Relaxed structures from a DFT study of interstitial Pd in GeO2 (P3121)

They can include metastable forms and reference structures, such as a clean host or a free molecule. Learned potentials proposed many of the starting structures, and made any amorphous part.

A periodic cell (Ge54O108Pd, charge +2, atomic moments summing to 1.9 μB), relaxed in r2SCAN with forces of up to 0.10 eV/Å left:
163
Lattice="7.4813 -4.3193 -11.3487 0 8.6387 -11.3487 7.4813 4.3193 11.3487" pbc="T T T"
O 8.009 2.634 -17.547
Ge 6.363 2.332 -17.032
O 5.557 3.864 -16.67
O 6.141 1.329 -15.606
O 8.649 5.624 -15.626
Ge 4.681 4.313 -15.192
Ge 7.171 -0.024 -15.127
Ge 9.693 4.291 -15.139
O 8.647 2.958 -14.661
O 6.145 7.296 -14.681
O 11.128 7.28 -14.605
O 5.718 4.696 -13.827
O 8.199 0.329 -13.741
O 10.71 4.641 -13.738
Ge 8.846 1.893 -13.264
Ge 6.356 6.249 -13.273
Ge 11.349 6.195 -13.228
O 5.536 1.707 -12.8
O 3.072 6.043 -12.816
O 8.024 6 -12.761
O 8.035 2.598 -11.857
O 5.557 6.93 -11.855
O 10.556 6.852 -11.787
Ge 6.354 2.37 -11.383
Ge 3.869 6.727 -11.391
Ge 8.861 6.65 -11.351
O 10.676 3.88 -10.957
O 8.198 -0.373 -10.886
O 5.726 3.946 -10.911
O 13.206 8.212 -10.869
O 3.235 8.284 -10.881
O 8.349 8.245 -10.792
O 8.653 -2.997 -9.954
O 6.133 1.312 -9.984
O 11.17 1.313 -9.973
O 3.676 5.666 -9.992
O 8.679 5.596 -9.941
O 13.626 5.652 -9.929
Ge 9.646 4.176 -9.569
Ge 7.179 -0.014 -9.494
Ge 4.695 4.311 -9.528
Ge 2.219 8.629 -9.477
Ge 12.24 8.633 -9.484
Ge 7.332 8.66 -9.423
O 6.142 -1.356 -9
O 8.606 2.887 -9.004
O 3.656 2.992 -9.008
O 1.169 7.301 -8.989
O 6.28 7.366 -8.909
O 11.137 7.386 -8.72
O 10.752 4.477 -8.194
O 8.162 0.303 -8.058
O 5.696 4.673 -8.118
O 3.238 8.973 -8.073
O 13.123 9.04 -8.008
O 8.414 9.197 -8.046
Ge 6.383 -2.364 -7.581
Ge 8.821 1.859 -7.573
Ge 3.847 1.982 -7.571
Ge 11.423 5.953 -7.616
Ge 1.374 6.245 -7.588
Ge 6.319 6.212 -7.578
O 8.033 -2.658 -7.076
O 10.497 1.621 -7.093
O 5.508 1.689 -7.078
O 7.989 5.896 -7.087
O 13.068 5.856 -7.082
O 3.04 6.006 -7.086
Pd 10.373 8.605 -7.014
O 10.534 -1.726 -6.172
O 5.571 -1.646 -6.174
O 8.023 2.599 -6.185
O 12.985 2.587 -6.191
O 3.016 2.677 -6.177
O 10.45 6.656 -6.248
O 5.531 6.923 -6.175
Ge 8.864 -1.957 -5.674
Ge 11.32 2.319 -5.697
Ge 1.343 2.423 -5.696
Ge 6.351 2.372 -5.682
Ge 3.854 6.69 -5.676
Ge 3.918 -1.739 -5.633
Ge 8.747 6.473 -5.622
O 8.232 -0.385 -5.195
O 5.724 3.945 -5.207
O 10.695 3.906 -5.22
O 0.662 3.973 -5.219
O 8.305 8.138 -5.215
O 3.226 8.259 -5.193
O 3.281 -0.215 -5.111
O 11.082 9.897 -4.491
O 6.178 1.318 -4.274
O 1.152 1.391 -4.268
O 3.675 5.63 -4.278
O 6.228 9.937 -4.298
O 11.103 1.331 -4.247
O 8.631 5.5 -4.197
Ge 7.216 -0.019 -3.797
Ge 9.745 4.198 -3.758
Ge 4.719 4.299 -3.796
Ge 7.267 8.605 -3.827
Ge 12.136 0.003 -3.728
Ge 2.198 0.092 -3.727
O 6.219 7.278 -3.36
O 11.12 7.304 -3.352
O 8.693 2.878 -3.294
O 3.703 2.959 -3.282
O 13.609 2.969 -3.284
O 8.692 11.647 -3.335
O 8.204 0.288 -2.36
O 13.185 0.35 -2.354
O 5.755 4.658 -2.41
O 10.751 4.656 -2.388
O 8.287 9.002 -2.447
O 3.207 0.389 -2.32
Ge 8.863 1.845 -1.874
Ge 13.833 1.918 -1.881
Ge 6.375 6.232 -1.94
Ge 11.345 6.255 -1.939
Ge 8.87 10.585 -1.934
Ge 3.888 1.946 -1.848
O 3.041 5.939 -1.451
O 8.056 6.051 -1.453
O 10.541 1.636 -1.382
O 0.548 1.675 -1.408
O 5.553 10.28 -1.421
O 5.548 1.643 -1.341
O 10.537 6.999 -0.554
O 8.067 2.586 -0.486
O 13.02 2.587 -0.458
O 3.046 2.651 -0.468
O 5.541 6.924 -0.547
O 8.04 11.252 -0.522
Ge 3.875 6.638 -0.065
Ge 8.853 6.817 -0.084
Ge 1.37 2.381 -0.008
Ge 6.397 2.38 0.02
Ge 11.34 2.371 0.01
Ge 6.38 10.965 -0.025
O 8.177 8.363 0.425
O 5.726 3.939 0.467
O 10.731 3.957 0.468
O 8.687 5.795 1.345
O 11.141 1.287 1.41
O 6.304 1.366 1.476
Ge 9.721 4.467 1.814
Ge 4.718 4.297 1.875
Ge 7.209 8.634 1.884
O 8.562 3.202 2.278
O 3.689 2.957 2.364
O 6.171 7.303 2.365
O 5.744 4.658 3.267
O 10.67 4.739 3.276
O 8.234 8.99 3.275
Ge 8.714 2.287 3.737
Ge 3.863 1.902 3.766
Ge 6.35 6.233 3.761
O 5.545 1.687 4.272
O 10.439 2.051 4.251
O 8.021 6.003 4.266
O 7.948 2.776 5.214
Ge 6.278 2.419 5.698
O 5.629 3.963 6.191

A periodic cell (Ge54O108Pd), relaxed in r2SCAN:
163
Lattice="7.4813 -4.3193 -11.3487 0 8.6387 -11.3487 7.4813 4.3193 11.3487" pbc="T T T"
O 8.049 2.629 -17.53
Ge 6.378 2.41 -17.036
O 5.732 3.969 -16.547
O 6.206 1.389 -15.604
O 3.692 5.627 -15.622
O 8.685 5.681 -15.595
Ge 7.229 0.05 -15.115
Ge 4.751 4.313 -15.119
Ge 9.751 4.372 -15.095
O 8.684 3.052 -14.619
O 6.14 7.301 -14.641
O 11.164 7.338 -14.595
O 8.25 0.402 -13.719
O 5.8 4.664 -13.743
O 10.784 4.723 -13.707
Ge 8.838 1.989 -13.223
Ge 6.383 6.248 -13.239
Ge 11.418 6.289 -13.185
O 3.259 5.977 -12.862
O 8.062 6.029 -12.763
O 5.49 1.689 -12.711
O 7.902 -2.548 -12.578
O 7.986 2.664 -11.831
O 5.593 6.945 -11.815
O 10.538 6.948 -11.802
Ge 3.905 6.703 -11.372
Ge 13.95 6.949 -11.385
Ge 8.855 -1.761 -11.266
Ge 6.316 2.421 -11.336
Ge 11.337 2.438 -11.342
Ge 8.86 6.72 -11.346
O 5.662 3.985 -10.866
O 10.702 4.002 -10.852
O 3.286 8.292 -10.885
O 8.217 8.288 -10.861
O 12.926 8.36 -10.904
O 8.162 -0.22 -10.834
O 3.636 5.671 -9.964
O 13.717 5.867 -9.964
O 6.111 1.4 -9.902
O 11.145 1.386 -9.937
O 8.64 5.669 -9.94
O 8.79 -2.809 -9.85
Ge 7.19 8.639 -9.467
Ge 2.274 8.707 -9.481
Ge 7.152 0.077 -9.402
Ge 4.664 4.335 -9.45
Ge 9.691 4.349 -9.444
Ge 12.075 8.676 -9.413
O 6.175 -1.317 -8.967
O 3.624 3.005 -8.955
O 8.651 3.011 -8.96
O 6.156 7.303 -8.972
O 1.184 7.431 -8.963
O 11.062 7.338 -8.889
O 5.685 4.688 -8.056
O 3.303 9.041 -8.085
O 8.193 9.003 -8.06
O 13.175 9.019 -8.065
O 8.191 0.403 -8.019
O 10.707 4.681 -8.037
Ge 6.353 -2.387 -7.568
Ge 3.828 1.936 -7.562
Ge 6.345 6.247 -7.57
Ge 1.385 6.308 -7.612
Ge 8.84 1.971 -7.546
Ge 11.338 6.246 -7.533
O 8.02 -2.634 -7.058
O 5.506 1.693 -7.083
O 10.51 1.715 -7.058
O 8.019 5.961 -7.096
O 13.017 6.011 -7.065
O 3.055 6.071 -7.105
O 5.53 -1.68 -6.174
O 13.008 2.674 -6.151
O 5.541 6.942 -6.157
O 10.519 -1.68 -6.15
O 3.023 2.601 -6.137
O 7.999 2.65 -6.149
O 10.52 6.904 -6.113
Ge 3.868 -1.944 -5.667
Ge 8.845 -1.923 -5.666
Ge 1.344 2.368 -5.66
Ge 6.323 2.39 -5.679
Ge 11.337 2.42 -5.666
Ge 3.857 6.737 -5.679
Ge 8.83 6.67 -5.696
O 8.145 8.237 -5.291
O 3.281 -0.361 -5.151
O 8.192 -0.357 -5.19
O 0.736 3.94 -5.16
O 5.684 3.957 -5.201
O 10.682 3.975 -5.17
O 3.25 8.308 -5.169
O 6.131 1.331 -4.278
O 11.155 1.363 -4.261
O 3.633 5.663 -4.292
O 8.621 5.655 -4.263
O 6.19 9.954 -4.247
Ge 2.185 -0.061 -3.807
Ge 7.173 -0.003 -3.793
Ge 12.186 0.025 -3.772
Ge 4.664 4.323 -3.809
Ge 9.667 4.329 -3.766
Ge 7.212 8.58 -3.834
O 8.748 11.449 -3.381
O 3.624 2.974 -3.345
O 8.638 2.987 -3.283
O 6.143 7.285 -3.305
O 11.17 7.323 -3.269
O 13.64 3.073 -3.249
O 8.381 8.814 -2.526
O 8.162 0.366 -2.38
O 13.202 0.446 -2.383
O 5.648 4.669 -2.385
O 10.684 4.691 -2.371
O 3.03 0.416 -2.315
Ge 9.038 10.353 -1.997
Ge 8.797 1.926 -1.881
Ge 3.79 1.962 -1.912
Ge 6.32 6.226 -1.901
Ge 11.303 6.259 -1.866
Ge 13.715 2.031 -1.842
O 5.444 1.682 -1.394
O 7.979 5.922 -1.4
O 3.023 6.062 -1.384
O 5.621 10.431 -1.38
O 10.455 1.665 -1.348
Pd 0.732 -0.288 -0.768
O 7.954 2.623 -0.497
O 12.892 2.713 -0.453
O 2.994 2.756 -0.543
O 10.444 6.945 -0.484
O 5.526 6.952 -0.499
O 8.293 10.666 -0.399
Ge 6.285 2.382 -0.001
Ge 8.769 6.663 -0.001
Ge 11.232 2.398 0.059
O 8.094 8.214 0.426
O 5.679 3.96 0.486
O 10.595 3.978 0.494
O 6.122 1.315 1.396
O 8.575 5.654 1.435
O 11.042 1.412 1.511
Ge 7.177 8.768 1.824
Ge 9.621 4.332 1.924
Ge 4.713 4.383 1.902
O 8.595 2.993 2.415
O 3.667 3.067 2.417
O 6.108 7.477 2.399
O 8.266 9.07 3.192
O 10.668 4.69 3.302
O 5.74 4.79 3.272
Ge 8.829 1.922 3.798
Ge 3.877 1.977 3.792
Ge 6.344 6.372 3.754
O 8.009 6.081 4.25
O 5.549 1.743 4.285
O 10.501 1.686 4.295
O 8.035 2.63 5.21
Ge 6.365 2.392 5.709
O 5.728 3.958 6.193
O 8.6 5.576 7.053

A periodic cell (Ge24O48Pd), relaxed in r2SCAN with forces of up to 0.12 eV/Å left:
73
Lattice="-4.9875 -8.6387 0 -9.9751 0 0 0 0 -11.3487" pbc="T T T"
O -8.949 -4.489 -10.855
O -1.635 -0.465 -10.86
O -4.189 -4.693 -10.848
O -6.716 -0.378 -10.789
Pd -10.538 -6.896 -10.221
O -13.849 -7.375 -9.99
O -8.447 -7.229 -9.962
O -11.228 -3.156 -10.022
O -6.247 -2.984 -9.96
Ge -10.235 -4.553 -9.513
Ge -5.223 -4.321 -9.455
Ge -2.607 -0.056 -9.462
Ge -7.841 -0.062 -9.432
O -6.24 -5.674 -8.999
O -8.85 -1.423 -9.007
O -3.769 -1.29 -8.982
O -11.636 -5.309 -8.544
O -9.218 -4.089 -8.1
O -6.626 -8.311 -8.039
O -11.852 -8.24 -8.031
O -4.29 -3.918 -8.02
Ge -6.099 -6.697 -7.569
Ge -8.648 -2.512 -7.616
Ge -3.635 -2.355 -7.566
Ge -11.253 -6.66 -7.463
O -9.536 -6.939 -7.115
O -6.956 -2.631 -7.122
O -1.964 -2.587 -7.088
O -4.434 -6.876 -7.029
O -6.998 -6.006 -6.219
O -9.421 -1.755 -6.211
O -4.485 -1.653 -6.186
O -11.932 -6.164 -5.912
Ge -8.674 -6.249 -5.737
Ge -6.167 -1.904 -5.721
Ge -1.119 -1.905 -5.702
Ge -3.674 -6.231 -5.572
O -9.292 -4.686 -5.212
O -4.244 -4.623 -5.154
O -6.79 -0.336 -5.223
O -1.747 -0.329 -5.23
O -8.831 -7.31 -4.327
O -11.285 -2.932 -4.275
O -6.338 -2.934 -4.291
O -13.877 -7.325 -4.202
Ge -12.739 -8.609 -3.79
Ge -7.756 -8.613 -3.833
Ge -10.254 -4.271 -3.793
Ge -5.274 -4.231 -3.772
O -6.286 -5.61 -3.353
O -8.754 -1.324 -3.3
O -3.782 -1.313 -3.306
O -11.357 -5.52 -3.211
O -6.727 -8.252 -2.443
O -11.662 -8.238 -2.427
O -9.186 -3.946 -2.421
O -4.278 -3.895 -2.354
Ge -6.064 -6.695 -1.983
Ge -11.028 -6.676 -1.932
Ge -8.543 -2.39 -1.913
Ge -3.569 -2.348 -1.891
O -4.385 -6.928 -1.483
O -9.309 -6.8 -1.535
O -6.861 -2.595 -1.434
O -1.899 -2.643 -1.433
O -6.811 -5.996 -0.552
O -9.361 -1.689 -0.521
O -4.396 -1.633 -0.492
O -11.909 -6.134 -0.446
Ge -8.502 -6.107 -0.071
Ge -3.666 -6.286 -0.016
Ge -11.005 -2.045 -0.005
Ge -6.063 -1.932 -0.006

A periodic cell (Ge24O48Pd), relaxed in r2SCAN:
73
Lattice="-4.9875 -8.6387 0 -9.9751 0 0 0 0 -11.3487" pbc="T T T"
Ge -3.649 -6.247 -11.335
Ge -8.636 -6.112 -11.278
O -4.293 -4.679 -10.871
O -9.322 -4.548 -10.89
O -6.736 -0.4 -10.862
O -1.312 -0.111 -10.484
O -13.733 -7.262 -9.903
O -6.376 -3.038 -9.922
O -11.404 -2.871 -9.932
O -8.721 -7.089 -9.802
Ge -10.337 -4.182 -9.477
Ge -12.711 -8.613 -9.446
Ge -7.706 -8.506 -9.371
Ge -5.259 -4.313 -9.438
O -11.299 -5.577 -8.978
O -8.764 -1.298 -8.951
O -6.251 -5.665 -8.912
O -3.793 -1.222 -8.95
O -11.672 -8.227 -8.074
O -9.282 -3.902 -8.082
O -4.223 -3.888 -8.079
O -6.872 -8.205 -7.836
Ge -11.064 -6.644 -7.591
Ge -8.593 -2.372 -7.565
Ge -3.599 -2.318 -7.581
Ge -6.094 -6.679 -7.474
O -9.409 -6.915 -7.067
O -6.915 -2.615 -7.088
O -1.934 -2.588 -7.072
O -4.417 -6.99 -7.043
O -11.892 -5.995 -6.166
O -4.426 -1.672 -6.152
O -6.916 -5.944 -6.089
O -9.401 -1.712 -6.136
Ge -13.55 -6.279 -5.665
Ge -11.076 -1.944 -5.659
Ge -6.103 -1.92 -5.682
Ge -8.594 -6.258 -5.65
O -4.275 -4.716 -5.252
O -9.26 -4.703 -5.174
O -6.763 -0.372 -5.166
O -1.667 -0.368 -5.105
O -8.804 -7.356 -4.271
O -11.331 -3.03 -4.282
O -6.303 -2.993 -4.291
O -13.751 -7.296 -4.234
Ge -5.31 -4.377 -3.87
Ge -10.296 -4.366 -3.789
Ge -7.773 -0.035 -3.755
Ge -2.769 -0.04 -3.778
O -11.288 -5.737 -3.306
O -6.362 -5.688 -3.342
O -3.766 -1.418 -3.304
O -8.861 -1.339 -3.296
O -4.273 -4.105 -2.468
O -9.296 -3.999 -2.39
O -11.736 -8.326 -2.349
O -6.816 -8.229 -2.325
Ge -3.576 -2.581 -1.963
Ge -11.126 -6.745 -1.866
Ge -6.147 -6.643 -1.878
Ge -8.779 -2.398 -1.875
O -4.496 -6.955 -1.371
O -1.946 -2.9 -1.377
O -7.114 -2.683 -1.384
O -9.469 -6.974 -1.264
O -4.601 -1.96 -0.612
O -11.957 -6.023 -0.495
O -6.984 -5.892 -0.513
O -9.61 -1.652 -0.527
Pd -3.196 -0.358 -0.496
Ge -6.261 -2.023 -0.008
Ge -1.338 -1.792 -0.015

A periodic cell (Ge24O48Pd, charge +3, atomic moments summing to 1 μB), relaxed in r2SCAN with forces of up to 0.28 eV/Å left:
73
Lattice="-4.9875 -8.6387 0 -9.9751 0 0 0 0 -11.3487" pbc="T T T"
Ge -3.777 -6.104 -11.337
Ge -11.085 -1.981 -11.311
O -4.322 -4.506 -10.883
O -1.534 -0.329 -10.855
O -6.763 -0.236 -10.869
O -9.331 -4.839 -10.84
O -8.883 -7.652 -10.018
O -13.897 -7.181 -9.912
O -11.254 -2.979 -9.875
O -6.069 -2.518 -9.867
Pd -5.101 -0.797 -9.841
Ge -12.901 -8.51 -9.422
Ge -7.401 -8.534 -9.415
Ge -10.224 -4.32 -9.399
Ge -5.237 -4.033 -9.435
O -11.274 -5.624 -8.86
O -6.258 -5.396 -8.942
O -8.824 -1.25 -8.896
O -3.432 -1.308 -8.884
O -11.508 -8.306 -8.295
O -9.078 -3.949 -8.114
O -4.121 -3.9 -8.06
O -6.529 -8.042 -8.027
Ge -5.916 -6.443 -7.557
Ge -8.494 -2.393 -7.554
Ge -10.956 -6.742 -7.543
Ge -3.4 -2.443 -7.438
O -9.256 -6.995 -7.179
O -4.258 -6.843 -7.111
O -6.791 -2.584 -7.147
O -1.72 -2.648 -7.049
O -4.325 -1.67 -6.161
O -11.755 -6.261 -6.054
O -6.794 -5.936 -6.114
O -9.245 -1.768 -6.077
Ge -8.466 -6.329 -5.724
Ge -5.983 -2.04 -5.671
Ge -13.456 -6.353 -5.597
Ge -10.917 -2.022 -5.574
O -9.259 -4.825 -5.247
O -4.097 -4.798 -5.065
O -6.644 -0.503 -5.08
O -1.618 -0.463 -5.143
O -13.767 -7.477 -4.256
O -8.719 -7.396 -4.346
O -11.273 -3.16 -4.266
O -6.239 -3.134 -4.323
Ge -10.333 -4.597 -3.882
Ge -7.876 -0.275 -3.868
Ge -2.727 -0.102 -3.823
Ge -5.234 -4.462 -3.749
O -11.422 -5.913 -3.386
O -8.979 -1.532 -3.359
O -3.802 -1.437 -3.385
O -6.339 -5.738 -3.256
O -9.399 -4.271 -2.391
O -11.887 -8.517 -2.251
O -6.815 -8.391 -2.34
O -4.31 -4.006 -2.302
Ge -8.827 -2.671 -2.003
Ge -11.287 -6.771 -1.871
Ge -6.206 -6.815 -1.863
Ge -3.66 -2.423 -1.934
O -7.091 -2.7 -1.58
O -9.664 -7.178 -1.335
O -4.532 -6.947 -1.334
O -2.068 -2.661 -1.268
Ge -6.417 -1.217 -1.004
O -4.683 -1.463 -0.749
O -9.433 -1.879 -0.552
O -12.057 -6.027 -0.493
O -7.088 -6.209 -0.445
Ge -8.771 -6.398 -0.029

A periodic cell (Ge24O48Pd, charge +3, atomic moments summing to 1 μB), relaxed in r2SCAN with forces of up to 0.39 eV/Å left:
73
Lattice="-4.9875 -8.6387 0 -9.9751 0 0 0 0 -11.3487" pbc="T T T"
Ge -8.53 -6.34 -11.331
O -6.399 -0.4 -10.996
O -1.487 -0.467 -10.858
O -9.217 -4.805 -10.821
O -4.271 -4.81 -10.781
O -13.783 -7.59 -10.098
O -6.161 -2.877 -9.965
O -8.591 -7.392 -9.893
O -11.205 -3.058 -9.944
Ge -7.61 -0.236 -9.798
Ge -10.299 -4.488 -9.48
Ge -2.587 -0.134 -9.542
Ge -5.263 -4.297 -9.427
O -11.373 -5.809 -9.01
O -8.789 -1.411 -8.957
O -6.499 -5.464 -8.931
O -3.655 -1.364 -8.928
O -12.179 -8.313 -8.067
O -6.44 -8.219 -8.15
O -9.298 -4.139 -8.035
O -4.251 -3.994 -8.018
Pd -14.311 -8.417 -7.88
Ge -11.274 -6.793 -7.558
Ge -6.432 -6.493 -7.534
Ge -8.605 -2.639 -7.529
Ge -3.601 -2.436 -7.523
O -9.625 -7.089 -7.043
O -4.703 -6.712 -6.985
O -6.964 -2.772 -6.994
O -1.946 -2.699 -6.99
O -9.514 -1.53 -6.413
O -12.062 -6.063 -6.176
O -4.493 -1.651 -6.223
O -7.229 -6.024 -6.095
Ge -8.909 -6.306 -5.612
Ge -6.121 -1.936 -5.641
Ge -1.169 -1.88 -5.64
Ge -3.706 -6.161 -5.528
O -6.852 -0.372 -5.284
O -1.81 -0.288 -5.272
O -9.45 -4.685 -5.214
O -4.331 -4.594 -5.136
O -13.89 -7.383 -4.3
O -8.962 -7.366 -4.213
O -6.298 -2.902 -4.185
O -11.171 -2.825 -4.17
Ge -12.732 -8.629 -3.793
Ge -7.783 -8.617 -3.814
Ge -10.235 -4.242 -3.682
Ge -5.272 -4.231 -3.658
O -3.68 -1.43 -3.354
O -6.293 -5.602 -3.266
O -8.719 -1.353 -3.259
O -11.303 -5.552 -3.19
O -6.761 -8.272 -2.425
O -11.677 -8.247 -2.443
O -9.07 -3.986 -2.386
O -4.119 -3.985 -2.344
Ge -3.344 -2.448 -1.956
Ge -11.058 -6.703 -1.865
Ge -6.1 -6.726 -1.92
Ge -8.4 -2.432 -1.901
O -4.411 -6.982 -1.474
O -6.703 -2.697 -1.478
O -1.667 -2.708 -1.469
O -9.403 -7.017 -1.355
O -6.859 -6.09 -0.456
O -4.116 -1.783 -0.495
O -11.912 -6.115 -0.421
O -9.151 -1.816 -0.396
Ge -13.612 -6.318 -0.05
Ge -5.802 -2.027 -0.129
Ge -10.871 -2.057 -0.02

A periodic cell (Ge54O108Pd, charge -2), relaxed in r2SCAN with forces of up to 0.19 eV/Å left:
163
Lattice="7.4813 -4.3193 -11.3487 0 8.6387 -11.3487 7.4813 4.3193 11.3487" pbc="T T T"
O 8.062 5.767 -18.175
O 8.002 2.546 -17.463
Ge 6.316 2.348 -17.002
O 5.696 3.926 -16.542
O 3.745 5.779 -15.649
O 8.787 5.701 -15.454
Ge 7.134 -0.024 -15.076
Ge 9.755 4.294 -15.054
Ge 4.732 4.419 -15.15
O 8.661 3 -14.579
O 11.192 7.273 -14.621
O 5.86 4.787 -13.847
O 8.155 0.377 -13.694
O 10.808 4.637 -13.678
Ge 8.803 1.924 -13.181
Ge 11.405 6.231 -13.211
Ge 6.432 6.338 -13.229
O 5.556 2.065 -12.848
O 3.104 5.905 -12.713
O 8.084 6.015 -12.693
O 5.523 7.161 -11.963
O 8.029 2.672 -11.778
O 10.579 6.943 -11.822
Ge 6.311 2.946 -11.499
Ge 11.336 2.347 -11.33
Ge 3.983 6.579 -11.312
Ge 8.911 6.716 -11.309
O 5.766 4.596 -11.148
O 3.274 8.134 -10.859
O 8.371 -0.479 -10.837
O 10.741 3.926 -10.832
O 13.24 8.236 -10.814
O 8.25 8.274 -10.834
Pd 4.892 0.41 -10.397
O 8.731 -3.156 -9.981
O 11.15 1.279 -9.94
O 5.632 2.482 -9.915
O 3.745 5.576 -9.892
O 13.644 5.646 -9.886
O 8.719 5.658 -9.911
Ge 7.009 -0.178 -9.657
Ge 4.819 4.152 -9.54
Ge 2.276 8.492 -9.464
Ge 9.723 4.293 -9.431
Ge 7.22 8.623 -9.441
Ge 12.221 8.685 -9.436
O 6.554 -1.818 -9.046
O 8.662 2.974 -9.002
O 6.171 7.299 -8.962
O 11.146 7.335 -8.986
O 1.202 7.202 -8.923
O 3.438 3.238 -8.765
O 8.009 0.326 -8.185
O 5.805 4.615 -8.11
O 10.728 4.686 -8.04
O 3.27 8.898 -8.049
O 8.236 9.001 -8.046
O 13.165 8.84 -7.933
Ge 8.724 1.822 -7.661
Ge 6.337 6.188 -7.591
Ge 11.338 6.277 -7.589
Ge 6.462 -2.583 -7.506
Ge 3.711 2.021 -7.537
Ge 1.355 6.163 -7.511
O 10.392 1.599 -7.081
O 8.018 6.024 -7.069
O 5.55 10.253 -7.09
O 5.364 1.646 -7.026
O 3.015 5.929 -6.99
O 12.982 5.958 -7.045
O 5.573 -1.676 -6.257
O 7.949 2.592 -6.261
O 10.561 -1.771 -6.157
O 12.895 2.559 -6.184
O 5.522 6.884 -6.175
O 10.514 6.952 -6.172
O 2.943 2.601 -6.049
Ge 3.903 -1.861 -5.75
Ge 11.219 2.316 -5.699
Ge 6.297 2.362 -5.717
Ge 8.841 6.724 -5.68
Ge 8.909 -1.969 -5.576
Ge 1.27 2.342 -5.615
Ge 3.865 6.66 -5.634
O 8.341 -0.35 -5.169
O 3.208 -0.326 -5.246
O 5.673 3.933 -5.203
O 10.657 3.91 -5.205
O 8.205 8.288 -5.176
O 0.648 3.917 -5.136
O 3.232 8.23 -5.14
O 11.133 1.283 -4.259
O 8.689 5.687 -4.256
O 6.293 1.375 -4.248
O 3.695 5.638 -4.201
O 13.573 5.619 -4.242
O 6.152 9.959 -4.248
Ge 2.243 -0.042 -3.789
Ge 12.214 -0.039 -3.822
Ge 4.718 4.274 -3.76
Ge 9.757 4.374 -3.76
Ge 7.221 8.646 -3.753
Ge 7.407 0.11 -3.729
O 6.369 -1.234 -3.283
O 6.18 7.306 -3.277
O 8.734 11.561 -3.262
O 3.69 2.949 -3.243
O 13.667 2.903 -3.244
O 8.763 3.064 -3.166
O 11.054 7.533 -3.248
O 13.382 0.211 -2.531
O 10.856 4.83 -2.455
O 3.339 0.285 -2.447
O 8.466 0.468 -2.356
O 5.771 4.657 -2.392
O 8.232 8.989 -2.351
Ge 14.023 1.746 -1.937
Ge 3.928 1.841 -1.882
Ge 6.369 6.231 -1.888
Ge 11.32 6.426 -1.898
Ge 9.072 2.031 -1.751
Ge 8.922 10.532 -1.836
O 0.772 1.585 -1.504
O 5.625 1.642 -1.448
O 3 5.985 -1.368
O 8.045 6.028 -1.384
O 5.588 10.3 -1.355
O 10.745 1.956 -1.253
O 5.526 6.891 -0.486
O 8.073 11.236 -0.455
O 13.322 2.204 -0.429
O 3.156 2.47 -0.436
O 8.063 2.627 -0.425
O 10.491 6.988 -0.432
Ge 1.444 2.272 0.004
Ge 6.388 2.338 -0.018
Ge 8.807 6.737 0.047
Ge 6.399 11.004 0.053
Ge 11.667 2.657 0.176
O 10.28 4.127 0.42
O 5.698 3.891 0.462
O 8.154 8.315 0.489
O 6.171 1.302 1.4
O 11.234 1.413 1.434
O 8.44 5.803 1.509
Ge 4.69 4.241 1.866
Ge 9.46 4.417 1.944
Ge 7.176 8.61 1.935
O 3.662 2.915 2.39
O 6.083 7.312 2.405
O 8.491 3.039 2.461
O 5.705 4.636 3.255
O 10.51 4.774 3.328
O 8.156 8.928 3.368
Ge 3.865 1.841 3.778
Ge 8.828 1.944 3.801
Ge 6.273 6.216 3.777
O 10.512 1.724 4.251
O 7.925 5.97 4.334
O 8.023 2.573 5.243
Ge 6.334 2.339 5.665
O 5.645 3.905 6.06
O 8.597 5.558 7.107

A periodic cell (Ge24O48Pd, charge -2), relaxed in r2SCAN with forces of up to 0.24 eV/Å left:
73
Lattice="-4.9875 -8.6387 0 -9.9751 0 0 0 0 -11.3487" pbc="T T T"
Ge -11.104 -2.114 -11.263
Ge -6.115 -1.965 -11.277
Ge -8.523 -6.351 -11.224
O -4.169 -4.667 -10.939
O -6.773 -0.419 -10.779
O -1.663 -0.54 -10.696
O -9.097 -4.796 -10.632
O -8.787 -7.534 -9.962
O -13.745 -7.3 -10.016
O -11.397 -3.352 -10.048
O -6.297 -3.095 -9.937
Ge -5.257 -4.475 -9.55
Ge -7.83 -0.015 -9.403
Ge -10.284 -4.552 -9.325
Ge -2.694 -0.104 -9.322
O -6.102 -5.933 -9.193
O -3.776 -1.47 -8.977
O -8.944 -1.348 -9.031
O -11.134 -5.993 -8.841
O -4.355 -4.088 -8.065
O -11.97 -8.422 -7.906
O -6.748 -8.302 -7.912
O -9.73 -3.754 -7.871
O -8.02 -5.737 -7.552
Ge -3.742 -2.534 -7.577
Ge -6.359 -6.549 -7.479
Ge -8.879 -2.281 -7.535
Ge -10.926 -7.029 -7.32
O -4.567 -6.872 -7.196
O -7.235 -2.675 -7.022
O -2.12 -2.684 -6.95
Pd -9.185 -8.188 -6.369
O -4.693 -1.79 -6.272
O -11.994 -6.111 -6.171
O -9.655 -1.474 -6.153
Ge -3.718 -6.285 -5.792
Ge -8.366 -6.097 -5.766
O -6.54 -6.208 -5.652
Ge -6.351 -1.996 -5.672
Ge -1.313 -1.87 -5.613
O -4.17 -4.664 -5.176
O -9.134 -4.553 -5.21
O -2.22 -0.415 -5.184
O -6.852 -0.412 -5.122
O -13.891 -7.295 -4.305
O -6.359 -3.047 -4.267
O -11.258 -2.932 -4.206
O -8.686 -6.927 -3.989
Ge -10.176 -4.29 -3.834
Ge -5.24 -4.339 -3.823
Ge -12.816 -8.553 -3.733
Ge -7.869 -8.422 -3.635
O -11.242 -5.587 -3.288
O -8.815 -1.27 -3.182
O -6.31 -5.501 -3.075
O -3.918 -1.125 -3.122
O -4.201 -3.871 -2.46
O -6.598 -8.28 -2.405
O -11.715 -8.189 -2.396
O -9.235 -3.948 -2.363
Ge -10.983 -6.657 -1.917
Ge -3.633 -2.329 -1.864
Ge -6.029 -6.709 -1.847
Ge -8.597 -2.399 -1.844
O -4.33 -6.936 -1.442
O -6.91 -2.595 -1.38
O -1.952 -2.575 -1.41
O -9.358 -6.967 -1.322
O -11.808 -5.985 -0.497
O -6.864 -6.121 -0.41
O -9.427 -1.842 -0.395
O -4.438 -1.74 -0.404
Ge -13.482 -6.242 -0.034
